First-principles data

| compound | space group | case | method | remark | result | measured |
|---|---|---|---|---|---|---|
| CaMg2PBi | P3m1 | +2.4% biaxial strain in the (11-20) plane | GGA-PBEsol | without LO-TO splitting | highest optical phonon frequency at Γ 280 1/cm | - |
| Na4Zn2CS2 | P4/mmm | - | GGA-PBEsol | - | electronic DOS in a window of about ±0.2 eV centered on the Fermi energy 0.296 states/eV per atom | - |
| YbReMnSb2 | P3m1, #156 | at 4 GPa | GGA-PBE | - | volume per atom 21.9 Å^3/atom | - |
| wurtzite zinc sulfide | P63mc, #186 | started as wurtzite | LAK | doubtful: it includes the strain energy of another functional's geometry | energy relative to the R3m phase 3.70 meV/atom | - |
| La2FeP2Se | P-6m2, #187 | - | MACE-MPA-0 (machine-learned potential) | - | enthalpy of formation -0.74 eV/atom | - |
| In2GaAlO6 | P-6m2, #187 | +1% biaxial strain in the (11-20) plane | rSCAN | - | electron band mass 0.26 m₀ | - |
| Tl2Mn3BiO8 | R-3m | - | PBE+U | - | net spin moment 0.00 μB/atom | - |
| In4SeS3 | P1, #1 | -0.75% biaxial strain in the (001) plane | r2SCAN+D3(BJ) | - | electron band mass 0.30 m₀ | - |
| α-titanium | P63/mmc, #194 | -0.5% biaxial strain in the (0001) plane | GFN1-xTB (tight binding) | - | lowest zone-centre optic mode frequency (negative when imaginary) 151.2 1/cm | - |
| CaRh2 | Fd-3m | at 7.5 GPa | PET-OMat-S (machine-learned potential) | - | lowest zone-centre optic mode frequency (negative when imaginary) 76.58 1/cm | - |
| Mg3As2 | Pn-3m | - | DFT-LDA | - | enthalpy of formation -0.44 eV/atom | Mg3As2 (cubic, Ia-3): formation enthalpy = -421 kJ/mol |
| HfC (hafnium carbide) | P-6m2, #187 | - | GGA-PBE | - | enthalpy of formation -0.25 eV/atom | HfC (Fm-3m): formation enthalpy = -54.2 kcal/mol (298 K) |
| SeMoO6 | P4/mmm, #123 | - | PET-MAD-S 1.6 (machine-learned potential) | - | isotropic shear modulus μ (Hill approximation) 129.8 GPa; aggregate Young's modulus Y (VRH) 308.8 GPa; second-order elastic constant C11 497.9 GPa; second-order elastic constant C12 14.92 GPa; second-order elastic constant C13 -2.00 GPa; second-order elastic constant C33 476.4 GPa | - |
| W2S3Se | R3m | - | PBE+D3(BJ) | - | calculated band gap 0.85 eV | - |
| SrTiO2Se | Pmm2, #25 | - | GGA-PBEsol | - | hole effective mass mh* harmonically averaged over directions 0.325 m₀ | - |
| NbMoN2 | P-3m1 | - | GGA-PBE | - | density ρ 8.597 g/cm³; average nearest-neighbor distance 2.199 angstrom; unit-cell parameter a 2.897 angstrom; c-axis length 5.763 angstrom; average Nb-site bond length (6 nearest neighbors) 2.225 angstrom | - |
| PbSnO3 | P4mm | - | r²SCAN | doubtful: it includes the strain energy of another functional's geometry | enthalpy of formation -1.66 eV/atom | - |
| Li3Au | Fm-3m | - | DFT-LDA | - | lowest zone-centre optic mode frequency (negative when imaginary) 188.2 1/cm | - |
| HfO2 | Pca21 | - | PET-OMAD-S (machine-learned potential) | - | volume per atom 10.9 Å^3/atom | HfO2 (P21/c): volume = 11.53 Å³/atom (diffraction) |
| cubic lead titanate | Pm-3m, #221 | - | HSE03 | - | calculated band gap 2.47 eV | - |
| BaSrTi2O6 | P4mm | +0.8% biaxial strain in the (001) plane | r²SCAN | - | volume per atom 12.5 Å^3/atom | - |
| wurtzite gallium antimonide | - | - | HSE | - | calculated lowest direct bandgap 0.445 eV | GaSb (P63mc): band gap = 0.84 eV (nanostructure, monochromated valence EELS onset) |
| BiVO4 (bismuth vanadate) | P-4m2, #115 | on the lattice of BiNbO4 | LAK | - | electronic DOS in a window of about ±0.2 eV centered on the Fermi energy 0.275 states/eV per atom; maximum spin magnetic moment on a single atom 0.978 Bohr magnetons | - |
| CoNiIn | P3m1, #156 | - | rSCAN | - | calculated band gap 0.00 eV | - |